Task: estimate the DFT (r2SCAN) result for a neutral Zn vacancy in Sr2Pd4Zn5 (Fmmm) (Zn-rich).
Answer: defect formation energy 1.3 eV

Q: What does DFT (r2SCAN) give for SrGeO3 (P-1)?
A: The elongation of the equilibrium morphology is 1.41, the equilibrium morphology flatness is 1.562, the proportion of the equilibrium particle surface occupied by the dominant facet type is 39 %, the mean surface energy of the equilibrium morphology is 0.67 J m⁻², the formation energy of a 5 nm nanoparticle is -2.433 eV/atom and the sphericity (Wulff construction) is 0.85.

Task: estimate the DFT (r2SCAN) result for Pt32C (P-43m) (spin-unpolarized).
Answer: crystallographic density Dx 20.75 g cm⁻³, cohesive energy (E_coh) 5.69 eV/atom and total DOS at the Fermi energy 1.596 per eV per atom

Task: estimate the hybrid DFT (HSE06) result for Zr7TiMo4O16(PO4)8 (P1).
Answer: magnetization M 0.0 μ_B/atom

Q: What does r2SCAN+D4 give for Nb2PtTe7 (C2/m)?
A: The volume per atom is 28 Å3/atom.

Task: estimate the DFT (r2SCAN) result for the (10-12) surface of MgAs2O6 (P-31m).
Answer: ionisation energy 7.7 eV

Task: estimate the DFT (r2SCAN) result for C15 SrPd2 (100).
Answer: surface formation energy 1.1 J m⁻²

Q: What does r2SCAN+rVV10 give for Ag2CdSnTe4 (I-42m) (remark: without spin-orbit coupling)?
A: The calculated E_gap is 0.1 eV.

Q: What does r2SCAN+rVV10 give for BaGa2GeS6 (P1)?
A: The calculated E_gap is 3.1 eV.
In the lab, BaGa2GeS6 (trigonal, R3) shows a band gap of 3.26 eV.

Task: estimate the r2SCAN+rVV10 result for Cs2Pb2Se3 (C2/c).
Answer: shear modulus μ 7 GPa and modulus of elasticity in tension 18 GPa

Task: estimate the r2SCAN+rVV10 result for KNa2 (Fd-3m).
Answer: volume per atom 48 Å3/atom
Experimentally, KNa2 (P63/mmc) has a volume of 49.76 Å³/atom (diffraction).

Task: estimate the r2SCAN+rVV10 result for Ag8Hg4Sn3MoSe16 (001) (Cm).
Answer: surface formation energy 0.3 J m⁻²

Q: What does DFT (r2SCAN) give for the (110) surface of Ti4NiAg (P4/mmm) (no spin)?
A: The work function is 3.9 eV.

Task: estimate the DFT (r2SCAN) result for AgZn2BO4 (I-4).
Answer: shear modulus μ 44 GPa and modulus of elasticity in tension 123 GPa

Q: What does DFT (r2SCAN) give for TlAsO2 (210) (Pbcm)?
A: The surface formation energy is 0.2 J m⁻².

Task: estimate the DFT (r2SCAN) result for a neutral Nb vacancy in Nb8Ga (Fmmm) (Nb-rich).
Answer: defect formation energy 1.5 eV